When rhombohedral cobalt manganese fluoride (CoMnF$_6$) [R$\bar{3}$] is calculated with HSE06, the net moment is 0.00 μB per atom.

We ran r2SCAN on orthorhombic lanthanum copper oxide (La$_2$Cu$_2$O$_5$) [Pbam] ((100) plane strained biaxially by +1.6%, remaining dimensions unchanged) and found that its mean distance to the nearest neighbour is 2.041 Å, its shortest distance from Cu to its first shell of neighbours is 1.899 Å and its longest distance from Cu to its first shell of neighbours is 1.979 Å.

When tetragonal gold zinc oxide (Au$_2$ZnO$_4$) [I4$_1$/a] is calculated with r2SCAN, the hole mass (harmonic mean over directions) is 0.831 m_e.

When monoclinic CH$_3$Cl [P2$_1$/c] is calculated with DD-r2SCANH, the calculated smallest direct gap is 9.437 eV.

We ran r2SCAN on rhombohedral Al1 In6 P5 Sb2 [R3m] and found that its calculated band gap is 0.00 eV.

When monoclinic lead cadmium tin selenide (PbCd$_2$SnSe$_4$) [C2] is calculated with PET-OMAD-S (machine-learned potential), the shear modulus (Hill average) is 22.96 GPa, the Young's modulus (Hill average) is 60.74 GPa, the highest zone-centre vibration of the computed cell is 154.3 cm⁻¹, the energy relative to the Pmmm order is -24.87 meV/atom, the Poisson's ratio (Hill average) is 0.323 and the longitudinal speed of sound in a polycrystal is 3.473 km/s.

We ran HSE06 on chalcopyrite AgAlS2 [I-42d] (+1.5% shear strain between [110] and [001]) and found that its mean distance to the nearest neighbour is 2.335 Å, its shortest distance from Ag to its first shell of neighbours is 2.571 Å and its longest distance from Ag to its first shell of neighbours is 2.583 Å.

We ran PBEsol on rhombohedral S4 Sc5 Se1 [R$\bar{3}$m] and found that its energy of formation is -1.95 eV per atom.

When cubic hafnium gallium sulfide (Hf$_4$GaS$_8$) [F$\bar{4}$3m] is calculated with r2SCAN, the density is 6.143 g/cm³, the mean distance to the nearest neighbour is 2.458 Å, the lattice constant a is 10.40 Å and the mean distance from the Hf site to its 6 nearest neighbours is 2.562 Å.

We ran r2SCAN on monoclinic C$_4$H$_{14}$Br$_2$CoN$_2$O$_6$ [P2$_1$/c] and found that its volume is 10.9 Å³ per atom.

We ran PBEsol on elpasolite Cs$_2$NaYbCl$_6$ (+1.2% (001) biaxial strain) and found that its mean electron mass is 0.77 electron masses.

We ran r2SCAN on tetragonal hafnium oxide (HfO$_2$) [P4$_2$/nmc] and found that its energy relative to the fluorite structure is -33.41 meV/atom.

We ran PBEsol on tetragonal Ti-Nb compound TiNb$_4$ [I4/m] and found that its bulk modulus is 165 GPa.

We ran SevenNet-l3i5+D3(BJ) (machine-learned potential) on RbGdSeS [P2/m] (on the lattice of CsGdSeS) and found that its bulk modulus is 27 GPa.

We ran HSE06+D3(BJ) on monoclinic C$_7$H$_4$NiO$_2$S$_7$ [C2/c] and found that its mean electron mass is 4.91 electron masses.

We ran SevenNet-l3i5 (machine-learned potential) on monoclinic magnesium cadmium zinc oxide (Mg$_2$Cd$_3$ZnO$_6$) [P2/m] (uniaxial strain ε = -0.5% along [010]) and found that its energy relative to the unstrained cell is 0.137 meV/atom and its uniaxial stress, positive in tension is -0.727 GPa.

We ran r2SCAN on hexagonal C2 Se1 Sn1 Ta4 [P$\bar{6}$m2] (uniaxial strain ε = +3% along [1$\bar{1}$00]) and found that its lattice constant a is 3.416 Å, its lattice constant c is 12.48 Å, its density is 12.65 g/cm³, its mean distance to the nearest neighbour is 2.363 Å, its shortest distance from C to its first shell of neighbours is 2.194 Å and its longest distance from C to its first shell of neighbours is 2.244 Å.

When monoclinic silver phosphide (Ag$_3$P$_{11}$) [Cm] (+1% (100) biaxial strain) is calculated with HSE06, the calculated smallest direct gap is 1.913 eV and the median energy of the optical transitions is 4.807 eV.

When tetragonal La-Ag-Ga-Al compound LaAgGa$_2$Al [I$\bar{4}$m2] is calculated with PBEsol, the volume is 19.9 Å³ per atom.

We ran r2SCAN-L on orthorhombic Cu-Ag compound CuAg [Pmma] and found that its reflectance at 589 nm is 72.90 %, its refractive index at 589 nm is 1.044, its extinction coefficient at 589 nm is 3.351, its refractive index at 193 nm is 1.003 and its extinction coefficient at 193 nm is 1.284.

When rhombohedral hafnium cobalt silicide (HfCoSi) [R$\bar{3}$m] (at the lattice parameters of VCoSi) is calculated with PBEsol, the elastic constant C33 is 370.9 GPa, the elastic constant C44 is 135.5 GPa, the Poisson's ratio (Hill average) is 0.367, the longitudinal speed of sound in a polycrystal is 6.231 km/s, the transverse speed of sound in a polycrystal is 2.853 km/s and the elastic Debye temperature is 405.3 K.

When orthorhombic niobium vanadium silicide (NbV$_2$Si) [Ama2] is calculated with PET-MAD-S 1.6 (machine-learned potential), the volume is 14.1 Å³ per atom.

When cubic Ag-Al compound AgAl$_7$ [Fm$\bar{3}$m] is calculated with HSE06, the calculated band gap is 0.00 eV.

We ran WC on rhombohedral LaGaO$_3$ (+1.8% [0001]/[1$\bar{1}$00] shear strain) and found that its calculated smallest direct gap is 3.719 eV. Experimentally, unstrained LaGaO3 (Pnma) has a band gap of 4.4 eV.

When orthorhombic Sr-Li-Ni compound SrLi$_2$Ni [Cmcm] (at the lattice parameters of SrLi$_2$Pd) is calculated with r2SCAN, the mean distance to the nearest neighbour is 2.785 Å and the mean distance from the Ni site to its 6 nearest neighbours is 2.683 Å.

When trigonal cesium sodium vanadium iodide (Cs$_2$NaVI$_6$) [P$\bar{3}$m1] (+4.5% [1$\bar{1}$00]/[0001] shear strain) is calculated with PBEsol+DMFT, the largest lasting moment of a d shell in the paramagnet is 2.179 μB and the largest instantaneous moment of a d shell is 2.432 μB.

When Al8N2P4SbAs [Fmm2] is calculated with PBEsol, the calculated band gap is 0.18 eV.

We ran PET-OMat-S (machine-learned potential) on tetragonal lanthanum antimonide (LaSb) [P4/mmm] (at the lattice parameters of PuSb) and found that its lowest optical phonon at the zone centre (negative if imaginary) is 107.5 cm⁻¹.

We ran PBEsol on Sr2LaMn2O7 [I4mm] (spins ferromagnetic) and found that its net moment is 0.58 μB per atom.

We ran HSE06 on Sr2ZnO3 [P-3m1] and found that its calculated smallest direct gap is 4.038 eV.

When tetragonal Al4 Ge1 Mn4 Si3 [I4mm] (spin-paired calculation) is calculated with r2SCAN, the density of states within about 0.4 eV of the Fermi level is 0.833 states/eV per atom and the energy relative to the ferromagnetic start is 564.8 meV per Mn atom.

When orthorhombic Cd1 F8 H4 Mg1 [F222] is calculated with r2SCAN (remark: doubtful), the hole mass (harmonic mean over directions) is 1.928 m_e.